Formula	Symmetry	Case	Method	Remark	Result	expt.
Ba2MnHgS4	P4/mmm	spins ferromagnetic	DFT-LDA	-	DOS within ~0.4 eV of E_F 0.249 states/eV per atom; DOS spin polarization near E_F -63.49 %; largest local spin magnetic moment μ_spin 3.660 μB	-
YSc2In2N5	Cmcm	-	SevenNet-l3i5 (machine-learned potential)	-	Voigt–Reuss–Hill shear modulus 93.93 GPa; E_Hill 236.8 GPa; maximum zone-centre vibrational frequency of the computational cell 567.4 cm^-1; ΔE relative to the I4mm configuration 4.613 meV per atom; ν (Hill average) 0.261; speed of sound (longitudinal, polycrystalline) 6.854 km s⁻¹	-
ordered Sc₀.₅Al₀.₅N	R3̄m, rhombohedral	+2% strain applied along the [112̄0] axis	DFT (PBEsol)	without LO-TO splitting	highest-frequency Γ mode without LO–TO splitting 674 cm^-1	-
TaSbO₅	P2/m, monoclinic	-	MACE-MPA-0 (machine-learned potential)	-	average volume per atom 14.2 Å3/atom	-
Co₂Pd₃Si₁₀	I4/mmm, tetragonal	-	r2SCAN+rVV10	-	DOS within ~0.4 eV of E_F 0.237 states/eV per atom	-
ScBN2	P-6m2	-	rev-vdW-DF2	without LO-TO splitting	highest-frequency Γ mode without LO–TO splitting 950 cm^-1	-
ordered NiSe₀.₂₅Te₀.₇₅	P3̄m1, trigonal	P3̄m1 ordering, 50% unlike pairs	MACE-MPA-0 (machine-learned potential)	-	Voigt–Reuss–Hill shear modulus 26.25 GPa; E_Hill 72.37 GPa; maximum zone-centre vibrational frequency of the computational cell 202.7 cm^-1; ΔE relative to the P6̄m2 configuration -0.425 meV per atom	-
Mo₂Ru₂NiSi₄	P3m1, trigonal	-	MACE-MPA-0 (machine-learned potential)	doubtful: it relaxed to a cell whose proportions differ from the given one's by over 8%	formation energy per atom -0.05 eV/atom	-
WVSiN	Pmm2	-	revPBE	doubtful	average volume per atom 12.5 Å3/atom	-
ScAgC₂	P4/nmm, tetragonal	at 6 gigapascals	DFT (r2SCAN)	-	DOS within ~0.2 eV of E_F 0.187 states/eV per atom	-
CoZnTe2	P-4m2	+3% biaxial strain in the (001) plane	DFT (r2SCAN)	-	largest local spin magnetic moment μ_spin 2.118 μB	-
Ba2PbWO6	I4/m	-	HSE06@PBE	-	calculated smallest valence-to-conduction band gap at the same k-point 3.173 eV	-
Ba₂ZrSnO₆	P4/mmm, tetragonal	biaxially strained by +3.6% in the (110) plane	GW (G₀W₀@PBE)	-	calculated energy gap 4.46 eV	unstrained BaZr0.5Sn0.5O3 (alloy, Pm-3m): band gap = 4.2 eV (UV-vis diffuse reflectance at room temperature)
Mn₃PtCu₂Sb₃	P3m1, trigonal	-	PET-OMat-S (machine-learned potential)	-	formation energy per atom -0.07 eV/atom	-
Fe₃CoPtNi	P4mm, tetragonal	-	DFT (r2SCAN)	-	DOS within ~0.2 eV of E_F 0.597 states/eV per atom; DOS spin polarization near E_F -54.05 %; largest local spin magnetic moment μ_spin 3.084 μB	-
wurtzite silicon carbide	-	-	GFN1-xTB (tight binding)	-	lowest zone-centre optic mode frequency (negative when imaginary) 232.6 cm^-1	-